DFT results

MACE-MPA-0 (machine-learned potential) gives Ti3P-type Ta₃Si an atomic volume of 16.9 Å^3/atom.
Experimentally, MgTe2 (Pa-3) has a volume of 28.89 Å³/atom (diffraction). GGA-PBEsol predicts that pyrite-type magnesium ditelluride has an atomic volume of 28.6 Å^3/atom.
GGA-PBE predicts that Ga4NP2As (space group Amm2) (at 8 GPa) has an atomic volume of 17.7 Å^3/atom.
SevenNet-l3i5+D3(BJ) (machine-learned potential) predicts that Cs2Sn2Br3I3 (space group Cmmm) (-1% uniaxial strain along [100]) has an atomic volume of 42.4 Å^3/atom.